Computed values

- SrMg2Bi2 in P-3m1: r2SCANh computed smallest direct gap 1.45 eV, computed band gap in the presence of spin-orbit coupling 0.84 eV, mass density 5.75 g/cm3, decomposition energy ΔEd (compound minus competing phases) -112 meV per atom
- Ca4IrO6 in R-3c: r²SCAN (remark: the magnetic order is undecided) net spin moment 0.09 μB/atom
- silver metagermanate (Ag2GeO3) in P212121: r2SCAN, averaged at 300 K, over all directions average hole effective mass 1.69 m_e
- Lu2ZrO5 in P-1: r²SCAN bulk modulus 167 GPa
- α-zirconium tungstate, substitutional tin impurity at the zirconium site: the study of a defect (r2SCAN, against HSE06's band edges, with one trapped carrier's self-interaction removed) ΔHf of the defect at EF = E_VBM + Eg/2 in its most favorable growth limit 0.45 eV
- K2(H3PO4)(SeO4) in Pc: HSE net spin moment 0.00 μB/atom
- Sc2TeSe2 in Fddd, carriers: holes: HSE smallest principal hole effective mass (HSE06) 0.18 m_e, mh* in the heaviest direction (HSE06) 0.59 m_e, assured hole DOS mass mdh calculated with the HSE06 hybrid functional 0.32 m_e, hole Fermi surface complexity factor (HSE06) 1.1, assured hole complexity factor calculated with the HSE06 hybrid functional 1.1, minimum vertical separation between the two highest valence bands near the VBM (HSE06) 0.32 eV
- Bi3SbS6 in P21/m: r2SCAN+rVV10 computed energy gap 1.48 eV
- Rb2WO4 in C2/m: r²SCAN modulus of rigidity 10 GPa, Young's modulus E 27 GPa
- vanadium pentoxide (V2O5) in Pnma: the study of doping limits (r2SCAN+rVV10, against HSE06's band edges) n-type Fermi-level limit below EC -0.26 eV, p-type Fermi-level pinning energy above the valence-band maximum 1.93 eV
- Cu8In4Al4PTe15 in P1: r²SCAN mass density 5.56 g/cm3, decomposition energy ΔEd (compound minus competing phases) 23 meV per atom, crystal binding energy relative to isolated atoms 3.27 eV/atom, DOS at EF 0.25 per eV per atom
- Ta2W2O11 in R-3m: DD-r2SCANH with spin-orbit coupling computed energy gap 5.23 eV
- LiCa4Ag3 in Pmm2: r2SCAN+rVV10 mass density 3.75 g/cm3, decomposition energy ΔEd (compound minus competing phases) 21 meV per atom, crystal binding energy relative to isolated atoms 2.70 eV/atom, DOS at EF 0.60 per eV per atom
- Pb2Ti3O8 in C2/m: G0W0 from r2SCAN (with r2SCAN's spin-orbit coupling added) minimum vertical band gap from one-shot GW with spin-orbit coupling 3.46 eV, computed direct QP gap minus fundamental QP gap (G_0W_0, SOC included) 0.20 eV
- tetradymite-type Bi2Te2Se in R-3m: r2SCAN+rVV10 exfoliation energy 18.6 meV Å⁻²
- AgIn4AlSe8 in P2: r2SCAN+rVV10 Eb (hydrogenic donor) 19.3 meV, effective Bohr radius of a hydrogenic donor 35.3 Å, effective static dielectric constant seen by a point charge 10.6
- ScNiSi in Pnma: r²SCAN modulus of rigidity 79 GPa, Young's modulus E 200 GPa
- La2O3 in R-3: r²SCAN average volume per atom 18.5 Å^3/atom; vs experiment: La2O3 (Ia-3): volume = 18.62 Å³/atom (diffraction)
- Gd(CN2)Cl in P21/m: r²SCAN formation energy per atom -1.37 eV/atom
- MgTiRh in P4/nmm: r²SCAN formation energy per atom -0.60 eV/atom
- Mg6SeS5 in C2/m: r²SCAN average volume per atom 18.1 Å^3/atom
- Ti2GaO in P63/mmc: r²SCAN (remark: the magnetic order is undecided) maximum on-site magnetic moment 0.19 μ_B, net magnetization 0.00 T, magnitude of the spin polarisation P at the Fermi energy 0.00 %, lowest energy among non-FM spin configurations, referenced to FM -1 meV per magnetic atom
- HgCd4Te5 in R3m: r²SCAN net spin moment 0.00 μB/atom
- Fe3AlSi2 in P4/mmm, beryllium in an interstitial position: r²SCAN (remark: with the framework broken) Be–host binding energy for a single guest atom -3.42 eV
- BaNi2P4 in Immm: r²SCAN computed energy gap 0.00 eV
- ordered MgTe0.25Se0.75 in R3m: HSE computed smallest direct gap 2.44 eV, computed band gap in the presence of spin-orbit coupling 2.15 eV, mass density 3.41 g/cm3, decomposition energy ΔEd (compound minus competing phases) 24 meV per atom
- HfZr2Ir in I-42m: r²SCAN modulus of rigidity 31 GPa, Young's modulus E 86 GPa
- HfGeTe3 in Pnma: r²SCAN ΔE for the lowest-energy site swap of two unlike atoms 1.79 eV
- Sc3IrO7 in Pm: r²SCAN modulus of rigidity 76 GPa, Young's modulus E 198 GPa
- HfTa3C4 in R-3m: r²SCAN net spin moment 0.00 μB/atom
- AgIn2SbTe2 in I-4m2: QSGW with the vertex Eg (QSGW with vertex corrections) 0.62 eV, vertex-corrected QSGW direct band gap 0.62 eV
- Y5Ir2Te2 in Cmce: r²SCAN (remark: the magnetic order is undecided) maximum on-site magnetic moment 0.07 μ_B, net magnetization 0.05 T, magnitude of the spin polarisation P at the Fermi energy 19 %